First-principles data

clinosafflorite (CoAs₂); r2SCAN with HSE06 band edges; p type limit above valence band -0.55 eV; n type limit below conduction band -0.90 eV
MnMgY₂O₆ (311̄) [No. 12], outermost layer 2 O, subsurface O; r2SCAN+U; surface energy 1.37 J/m²
BeSeO₃·H₂O [No. 19], Liᵢ center, in the growth regime where the defect forms most readily; r2SCAN with HSE06 band edges (remark: further charges may be stable); formation energy with Fermi level in mid gap 1.82 eV
AuAsO₄ [No. 15], V_O center, 8f (0.18, 0.09, 0.78); r2SCAN with HSE06 band edges (remark: further charges may be stable); emission width at 300 K (hole capture at charge -1) 0.49 eV
GaPtAgO₄ (101) [No. 74], outermost layer half a layer of Ga, subsurface Ag, from the bulk band edges; HSE; electron affinity 3.55 eV
Ga4SnSb2Se [I-42m], Ga vacancy; DD-RSH-CAM; transition level above valence band (-1/-2) 0.64 eV; transition level below conduction band (-1/-2) 0.11 eV
ordered Hg₀.₅Cd₀.₂₅Zn₀.₂₅S [No. 121], V_Cd center, in the growth regime where the defect forms most readily; r2SCAN with HSE06 band edges; formation energy with Fermi level in mid gap 1.83 eV
GaAgGeSe₄ (001) [No. 82], outermost layer half a layer of Ge, subsurface 2 Se; r2SCAN+rVV10; mean surface energy 0.62 J/m²; filled surface states above valence top 0.15 eV; empty surface states below conduction bottom 0.35 eV; mean tensile surface stress averaged over directions 0.9 N/m
NiCa₄O₆ [No. 167], Ca_Ni center, in equilibrium with the host's decomposition products; r2SCAN with HSE06 band edges (remark: further charges may be stable); formation energy with Fermi level at valence band top (charge 0) 5.80 eV; formation energy with Fermi level at valence band top (charge -1) 6.24 eV; formation energy with Fermi level at valence band top (charge -2) 7.49 eV
Pt₃RhY₄ (001) [No. 25], outermost layer Y, subsurface Rh; r²SCAN; work function 3.15 eV
Bi₃SeS₃ (001) [No. 11], outermost layer SeS, subsurface 2 Bi; r2SCAN+rVV10; tensile surface stress averaged over directions 0.7 N/m
Sc₂Te (101) [No. 62], outermost layer Sc, subsurface Sc; r²SCAN; work function 2.97 eV
TiSnS3 [Pnma], (101) surface, ending in Sn over S and S; r2SCAN+rVV10; surface energy 0.32 J/m²
AlCuTe₂ [No. 122], Te_Al center, in the growth regime where the defect forms most readily; r2SCAN+rVV10 with HSE06 band edges; formation energy with Fermi level in mid gap 1.45 eV
W₂InAgO₈ [No. 13], V_In center; r2SCAN with HSE06 band edges; unpaired electrons (charge -2) 1; unpaired electrons (charge -3) 0.00
Si₂N₂O [No. 36], migration of the manganese interstitial, orthorhombic, 2+ charge state, unpaired electrons: 5; r²SCAN; migration barrier (along [0 0 1]) 0.70 eV
zinc-blende CdTe [F-43m], In on Cd's site next to In on Cd's site; HSE; binding energy (positive if they attract) (In_Cd(+1) + In_Cd(+1) → In_Cd–In_Cd(+2)) -0.30 eV; binding energy (positive if they attract) (In_Cd(+1) + In_Cd(+1) + 2 e⁻ → In_Cd–In_Cd(0)) -0.23 eV
IrLa₄Se₂S (100) [No. 10], outermost layer half a layer of SeS, subsurface La; r2SCAN+rVV10; work function 4.20 eV
InAg₂Y (111) [No. 225], outermost layer Ag, subsurface In and, on the other side, outermost layer Y, subsurface Ag; r²SCAN; mean surface energy 1.16 J/m²; mean tensile surface stress averaged over directions 2.0 N/m
AlPtTa (100) [No. 216], outermost layer TaAl, subsurface Pt, from the bulk band edges; HSE; electron affinity 3.65 eV
Cd2Sn2SbP3 [C2], P vacancy, site 2b at 0 0.77 0.5; r2SCAN+rVV10 with HSE06 band edges (remark: further charges may be stable); transition level above valence band (0/-1) 0.09 eV; transition level below conduction band (0/-1) 0.71 eV
zinc-blende GaP [F-43m], S on P's site next to S on P's site; HSE (remark: the host may rearrange around S_P–S_P(0)); binding energy (positive if they attract) (S_P(+1) + S_P(+1) + 2 e⁻ → S_P–S_P(0)) 0.86 eV
wollastonite (CaSiO₃) [No. 2], neutral V_Ca center, Wyckoff 2i, x = 0.03, y = 0.25, z = 0.01, calcium-rich growth; r²SCAN; unrelaxed formation energy 12.05 eV; change of net moment 2 μB
AlLa₃O₆ [No. 36], Zr_La center, Wyckoff 8b, (x, y, z) = (0.19, 0.39, 0.04); r2SCAN with HSE06 band edges; transition level above valence band (+1/0) 4.95 eV; transition level below conduction band (+1/0) 0.85 eV; transition level above valence band (0/-1) 4.96 eV; transition level below conduction band (0/-1) 0.84 eV
2H-MoS₂ [No. 194], Nb_Mo–V_Mo center; HSE (remark: Nb_Mo–v_Mo(-3) may not be converged); net spin moment (charge -3) 0 μB
TiMg₂O₄ [No. 91], Al_Ti center; r2SCAN with HSE06 band edges; emission width at 300 K (electron capture at charge 0) 0.78 eV
PtO [No. 131]; r²SCAN; volume 12.9 Å³ per atom [measured: volume = 12.34 Å³/atom (diffraction)]
α-quartz SiO₂, S_O–Fᵢ center; HSE (remark: S_O–F_i(+3) can rearrange into a lower defect; S_O–F_i(+3) may not be converged; the host may rearrange around S_O–F_i(+3)); net spin moment (charge +3) 0 μB
zinc-blende CdSe, migration of the cadmium interstitial, ion charge: 2, path: the easiest; r2SCAN+rVV10 on a learned potential's paths; migration barrier 0.49 eV
Ga₂BaO₄ (101̄0) [No. 182], outermost layer Ga₂O₃, subsurface Ga₂O₃, from the bulk band edges; HSE; electron affinity 3.05 eV
SnHfO₄ [No. 65], Er_Hf center; r2SCAN with HSE06 band edges (remark: further charges may be stable; 4f levels left out); transition level above valence band (0/-1) 0.63 eV; transition level below conduction band (0/-1) 3.48 eV
hexagonal Rb3Sb [P63/mmc], interstitial Rb, in the growth that favours it most; r2SCAN+rVV10 with HSE06 band edges; formation energy with Fermi level at valence band top (charge +1) -0.73 eV; formation energy with Fermi level at valence band top (charge 0) -0.10 eV